{"compound": "Ta6PdPo", "space_group": "Cmcm", "method": "r²SCAN", "V/N [Å³/atom]": 19.9}
{"compound": "Ni7O8", "space_group": "Cmmm", "method": "HSE06", "V/N [Å³/atom]": 9.4}
{"compound": "CoPt2Zn", "space_group": "P4/mmm", "method": "r²SCAN", "V/N [Å³/atom]": 13.9}
{"compound": "ZrGeTe", "space_group": "P4/nmm", "system": "treated as non-magnetic", "method": "r²SCAN", "V/N [Å³/atom]": 23.9, "experiment": "ZrGeTe (P4/nmm): volume = 21.42 Å³/atom (diffraction)"}
{"compound": "CaSnAs2", "space_group": "I-42d", "method": "r²SCAN", "V/N [Å³/atom]": 29.8}
{"compound": "Na9Ir8O24", "space_group": "R-3", "method": "r²SCAN", "V/N [Å³/atom]": 12.4}
{"compound": "α-PbO2-type SnO2", "space_group": "Pbcn", "system": "no spin", "method": "r2SCAN+rVV10", "V/N [Å³/atom]": 11.8, "experiment": "SnO2 (P42/mnm): volume = 11.91 Å³/atom (diffraction)"}
{"compound": "BaGa4O7", "space_group": "P312", "method": "r²SCAN", "V/N [Å³/atom]": 12.8}